Formula & Symmetry & Case & Functional & Result & measured \\
\hline
Cu$_{2}$MgGeTe$_{4}$ & I-42m & - & r2SCAN with independent particles and HSE06's gap & spread of the onset of absorption between polarisations 0.02 eV; electronic permittivity by independent particles 10.72; limiting solar efficiency of a film 500 nm thick 26.5 %; absorption coefficient at 589 nm 28.99 per μm & - \\
chalcopyrite AgGaS$_{2}$ & I-42d & - & r2SCAN+rVV10 with independent particles and HSE06's gap & spread of the onset of absorption between polarisations 0.28 eV; electronic permittivity by independent particles 5.95; limiting solar efficiency of a film 500 nm thick 13.5 %; absorption coefficient at 589 nm 0.00 per μm & electronic permittivity = 5.7 (optical reflectivity) \\
Pr$_{2}$O$_{2}$Te & I4/mmm & gap: HSE06, wavelength: 589, thickness: 500 & r2SCAN with independent particles and HSE06's gap & spread of the onset of absorption between polarisations 0.53 eV; absorption coefficient at 589 nm 0.00 per μm; limiting solar efficiency of a film 500 nm thick 3.8 %; electronic permittivity by independent particles 6.13 & - \\
Al$_{2}$SiTe & I-42d & - & r2SCAN with independent particles and HSE06's gap & spread of the onset of absorption between polarisations 0.05 eV; electronic permittivity by independent particles 9.37; limiting solar efficiency of a film 500 nm thick 7.7 %; absorption coefficient at 589 nm 0.03 per μm & - \\
α-CdP$_{2}$ & - & - & r2SCAN with independent particles and HSE06's gap & spread of the onset of absorption between polarisations 0.03 eV; electronic permittivity by independent particles 8.33 & CdP2 (tetragonal): electronic permittivity = 7.7 (single crystal, along c, 300 K, infrared reflectivity oscillator fit) \\
Ca3AgHf3F20 & P63/m & gap: HSE06, wavelength: 589, thickness: 500 & r2SCAN with independent particles and HSE06's gap & spread of the onset of absorption between polarisations 0.31 eV; absorption coefficient at 589 nm 0.00 per μm; limiting solar efficiency of a film 500 nm thick 6.2 %; electronic permittivity by independent particles 2.53 & - \\
chalcopyrite AgGaSe$_{2}$ & - & - & r2SCAN with independent particles and HSE06's gap & spread of the onset of absorption between polarisations 0.25 eV; electronic permittivity by independent particles 7.15 & electronic permittivity = 6.8 (chalcopyrite) \\
Ba$_{3}$Al$_{2}$Sb$_{4}$ & Pnma & gap: own, wavelength: 589, thickness: 500 & r2SCAN with independent particles and HSEsol's gap & spread of the onset of absorption between polarisations 0.23 eV; absorption coefficient at 589 nm 15.29 per μm; limiting solar efficiency of a film 500 nm thick 22.5 %; electronic permittivity by independent particles 10.48 & - \\
Ca$_{3}$SbBO$_{3}$ & P6$_{3}$/mmc & gap: G0W0, wavelength: 589, thickness: 500 & r2SCAN with independent particles and G0W0's gap & spread of the onset of absorption between polarisations 0.01 eV; absorption coefficient at 589 nm 0.00 per μm; limiting solar efficiency of a film 500 nm thick 0.1 %; electronic permittivity by independent particles 4.66; Abbe number 13.0 & - \\
ScSbTe3 & R3m & - & r2SCAN with independent particles and HSE06's gap & spread of the onset of absorption between polarisations 0.11 eV; electronic permittivity by independent particles 20.49; limiting solar efficiency of a film 500 nm thick 8.8 %; absorption coefficient at 589 nm 42.61 per μm & - \\
Li$_{5}$AsSe$_{4}$Br$_{2}$ & Amm2 & - & r2SCAN with independent particles and HSE06's gap & spread of the onset of absorption between polarisations 0.24 eV; electronic permittivity by independent particles 4.84; limiting solar efficiency of a film 500 nm thick 12.3 %; absorption coefficient at 589 nm 0.00 per μm & - \\
Ba$_{2}$Fe$_{2}$As$_{4}$O$_{11}$ & I4/mcm & gap: HSE06, wavelength: 589, thickness: 500 & r2SCAN+U with independent particles and HSE06's gap & spread of the onset of absorption between polarisations 0.25 eV; absorption coefficient at 589 nm 0.00 per μm; limiting solar efficiency of a film 500 nm thick 0.2 %; electronic permittivity by independent particles 3.76; Abbe number 22.1 & - \\